BrClCuLi4N (Imm2, orthorhombic), -0.5% biaxial strain in the (010) plane by r²SCAN => lowest zone-center optical phonon frequency (negative if imaginary) 88.32 cm⁻¹, mean high-frequency relative permittivity 4.109, static refractive index n(0) averaged over directions 2.027
CoCu (Pm-3m, cubic) by HSE (remark: without LO-TO splitting) => highest optical phonon frequency at Γ 226 cm⁻¹
In3Ga3P4Sb2 (P3m1) by PET-MAD-S 1.6 (machine-learned potential) => elastic stiffness constant C44 26.93 GPa, ν_H 0.284, empirically estimated Vickers hardness 4.535 GPa, polycrystalline longitudinal sound velocity 4.484 km s⁻¹, aggregate shear-wave velocity V_S 2.463 km s⁻¹, Debye characteristic temperature from elastic data 276.8 K
Ca2CoLa4Ni3 (Cm, monoclinic), -1% biaxial strain in the (001) plane by GGA-PBEsol => calculated bandgap 0.0 eV
Al2TaC3 (P-3m1) by HSE => calculated bandgap 0.0 eV
Ca2Pd (I4/mmm, tetragonal) by WC+SOC => calculated bandgap 0.0 eV
F3Sc (P-3m1, trigonal) by r²SCAN => volume per atom 12 A^3/atom; vs lab value: F3Sc (Pm-3m): volume 16.15 Å³/atom (300 K, diffraction)
BCNa (P63/mmc, hexagonal) by GGA-PBEsol => formation enthalpy 0.0 eV atom⁻¹
PdSe2 (P21/c), at 3 GPa by WC => volume per atom 20 A^3/atom; vs lab value: PdSe2 (Pbca) at ambient pressure: volume 21.20 Å³/atom (diffraction)
ordered Cs0.75K0.25Au (Pm-3m, cubic) by r²SCAN => calculated bandgap 1.8 eV
PdSn3Y2 (Cm, monoclinic) by r²SCAN => formation enthalpy -0.7 eV atom⁻¹
Ag2AuTi (I4/mmm, tetragonal) by HSE (remark: doubtful: it relaxed to a cell whose proportions differ from the given one's by over 8%; without LO-TO splitting) => highest optical phonon frequency at Γ 208 cm⁻¹
antifluorite CMg2 by GW (G0W0 from HSE06) => calculated bandgap 1.7 eV
ordered Mg0.25Cd0.75S0.25Se0.75 (R3m, rhombohedral) by TASK => m_h* (harmonic average over directions) 0.473 m_0
O4SiTi (Cmmm, orthorhombic), at 15 GPa by revTPSS => volume per atom 9 A^3/atom
FeNi2Pt2 (C2/m, monoclinic) by OFR2 => magnetic moment per atom 0.9 μ_B/atom
L11 CuNi (R-3m) by optB88-vdW => calculated bandgap 0.0 eV
Be2C3 (Pnnm, orthorhombic), +2.4% uniaxial strain along [010] by r²SCAN => energy difference ΔE with respect to the unstrained lattice 2.997 meV per atom, uniaxial normal stress (compression negative) 4.796 GPa
YLu5WO12 (P1) by GGA-PBEsol (remark: doubtful) => conduction-band effective mass 2.89 m_0
GaAlTeS2 (Cmc21) by LDA => m_h* (harmonic average over directions) 0.363 m_0
Sr2La2O2Te3 (C2/m) by GGA-PBEsol => conduction-band effective mass 0.46 m_0
PdAu2Zn (I-4m2), on the lattice of NiAu2Zn by r2SCAN+rVV10 => N(E) within ~0.2 eV of E_F 0.228 states/eV per atom, average Fermi velocity 11.62 10⁵ m/s
Ag2ZnSiO4 (I-42m) by MACE-MPA-0 (machine-learned potential) => G_VRH 31.91 GPa, modulus of elasticity (Hill average) 86.74 GPa, elastic stiffness constant C11 123.9 GPa, elastic stiffness constant C12 92.04 GPa, elastic stiffness constant C13 80.82 GPa, elastic stiffness constant C33 176.2 GPa
Mg3ZnO2S2 (Pmm2) by mBEEF => conduction-band effective mass 0.32 m_0
ordered Sn0.5Ge0.5Te1.25Se0.75 (P1, triclinic) by r²SCAN (remark: doubtful: it relaxed to a cell whose proportions differ from the given one's by over 8%) => polycrystalline longitudinal sound velocity 2.480 km s⁻¹, aggregate shear-wave velocity V_S 1.309 km s⁻¹, Debye characteristic temperature from elastic data 133.8 K
As2IrRuSr (I-4m2, tetragonal) by rev-vdW-DF2 => volume per atom 20 A^3/atom
chalcopyrite CuInS2 (I-42d, tetragonal), +2% biaxial strain in the (001) plane by SOGGA => lowest zone-center optical phonon frequency (negative if imaginary) 67.92 cm⁻¹
AgGaTe2 (R-3m, rhombohedral), on the lattice of InGaTe2 by GGA-PBEsol => basal-plane ρλ 11.41 10⁻¹⁶ Ω m², c-axis resistivity–mean free path product 12.88 10⁻¹⁶ Ω m²
Ge2I6Mg (C2/m, monoclinic) by r2SCAN+rVV10 => lowest zone-center optical phonon frequency (negative if imaginary) 38.85 cm⁻¹
V3Fe5 (R32), on the lattice of Mn3Fe5 by GGA-PBEsol => N(E) within ~0.2 eV of E_F 1.136 states/eV per atom
CdHg2SSeTe (P21, monoclinic) by HSE12 => calculated minimum direct energy gap 0.989 eV
TiGeSi (C2/c) by GGA-PBEsol => N(E) within ~0.2 eV of E_F 0.371 states/eV per atom, direction-averaged ω_p 5.044 eV, orientation-averaged ρλ product 12.73 10⁻¹⁶ Ω m²